Computed values

Crystal, Symmetry, Case, Method, Remark, Result, measured
monoclinic Hf2O7Sc2, C2/m, -, GGA-PBEsol, -, frequency of the lowest Γ-point optical mode (negative values denote imaginary frequencies) 32.75 cm⁻¹; mean high-frequency relative permittivity 4.018; direction-averaged n(0) 2.005, -
rhombohedral ClNaSeSr, R3m, -, GGA-PBEsol, -, G_Hill 11.01 GPa; E_Hill 28.62 GPa; elastic stiffness c11 51.15 GPa; elastic stiffness c12 18.70 GPa; elastic stiffness c13 14.10 GPa, -
cubic Cs2O6OsSr, Fm-3m, -, LDA, doubtful, hole effective mass (harmonic mean over directions) 3.714 m_e, -
cubic AgAuMgZr, F-43m, -, GGA-PBEsol, -, atomic volume 18.3 Å³ per atom, -
GaAl2As2Sb, I-4m2, "+2.25% uniaxial strain along [100], other dimensions held", HSE, -, calculated minimum vertical band gap 1.485 eV, -
tetragonal AgIn2Zr, P4/mmm, -, GGA-PBEsol, -, K0 101 GPa, -
orthorhombic ordered Cd0.5Hg0.25Zn0.25Se0.75S0.25, Pmm2, "(001) biaxial strain, ε = +1.2%", r²SCAN, -, frequency of the lowest Γ-point optical mode (negative values denote imaginary frequencies) 25.28 cm⁻¹, -
chalcopyrite AgInSe2, I-42d, -, PET-MAD-S 1.6 (machine-learned potential), -, formation enthalpy -0.53 eV per atom, formation enthalpy = -241.8 kJ/mol
beta-Ga2O3, C2/m, -2.4% [100] uniaxial strain, r²SCAN, -, atomic volume 10.5 Å³ per atom, "unstrained Ga2O3 (C2/m): volume = 10.44 Å³/atom (273 K, diffraction)"
marcasite-type N2Ru, -, at a pressure of 3 GPa, optB88-vdW, -, atomic volume 9.0 Å³ per atom, -
tetragonal Au3PdZr2, P4mm, -, AM05, -, atomic volume 17.8 Å³ per atom, -
Sb2Te5, Fdd2, -, r²SCAN, doubtful, mean high-frequency relative permittivity 8.609; direction-averaged n(0) 2.934, -
orthorhombic AuInNiPd, Pmmm, -, r²SCAN, doubtful, avg. Fermi velocity vF 4.230 10⁵ m/s, -
trigonal AlN3PSb3, P3m1, -, r²SCAN, -, calculated VBM–CBM gap 0.00 eV, -
monoclinic Ag2Ru4TaW, C2/m, -, PET-MAD-S 1.6 (machine-learned potential), -, formation enthalpy 0.27 eV per atom, -
rhombohedral MgO4Sc2, R3m, -, GGA-PBEsol, without LO-TO splitting, highest optical phonon frequency at Γ 650 cm⁻¹, -
tetragonal BiInO2Sc, I4mm, "(001) biaxial strain, ε = +2.4%", r²SCAN, -, frequency of the lowest Γ-point optical mode (negative values denote imaginary frequencies) -38.98 cm⁻¹, -
MgMoN2, P63/mmc, -, HSE, -, calculated minimum vertical band gap 2.438 eV, -
cubic MnRhTe, F-43m, -, optB88-vdW, -, frequency of the lowest Γ-point optical mode (negative values denote imaginary frequencies) 152.5 cm⁻¹, -
orthorhombic FeHfNb, Imma, -, GGA-PBEsol, without LO-TO splitting, highest optical phonon frequency at Γ 318 cm⁻¹, -
triclinic Ag2BiBr3Cl3Na, P1, -, r2SCAN+rVV10, -, calculated VBM–CBM gap 2.81 eV, -
hexagonal At2HLa, P6_3/mmc, -, rVV10, -, formation enthalpy -1.30 eV per atom, -
LaRuNAs, P4/nmm, -, r²SCAN, -, unit cell dimension a 4.079 Å; lattice parameter c 8.316 Å; crystallographic density Dx 7.892 g/cm^3; avg. NN distance rNN 2.130 Å, -
tetragonal Ru5Si4Ti, P4/mmm, -, r²SCAN, -, calculated VBM–CBM gap 0.00 eV, -
Mg2NiZn3, R-3m, -, TM, -, formation enthalpy -0.22 eV per atom, -
dhcp Pd, P6_3/mmc, -, GFN1-xTB (tight binding), -, atomic volume 15.9 Å³ per atom, Pd (Fm-3m): volume = 14.75 Å³/atom (diffraction)
orthorhombic FHO, P2_12_12_1, at a pressure of 4 GPa, HSE06+D3, -, atomic volume 8.3 Å³ per atom, -
monoclinic ordered AgGaTe0.5Se1.5, C2, -, HSE12s, -, calculated minimum vertical band gap 1.452 eV, -
tetragonal AgSeTl, P4/nmm, -, r2SCANh, -, calculated minimum vertical band gap 1.486 eV, -
tetragonal AlNaO2, I-42d, -, HSE, -, calculated VBM–CBM gap 5.84 eV, -
orthorhombic Br2CdLa2O4Pb, Amm2, -, r²SCAN, -, max. Γ phonon freq. (computed cell) 554.8 cm⁻¹; mixing energy relative to LaPbO2Br and LaCdO2Br in the I4mm structure -1.274 meV per atom, -
AlB2-type B2Y, P6/mmm, -, r²SCAN, -, unit cell dimension a 3.300 Å; lattice parameter c 3.864 Å; crystallographic density Dx 5.037 g/cm^3; avg. NN distance rNN 2.174 Å; average distance between Y and its 12 nearest neighbours 2.713 Å, "a = 3.304, c = 3.843 Å (polycrystal, X-ray diffraction), density = 5.05 g/cm³ (AlB2 type, calculated from lattice parameters)"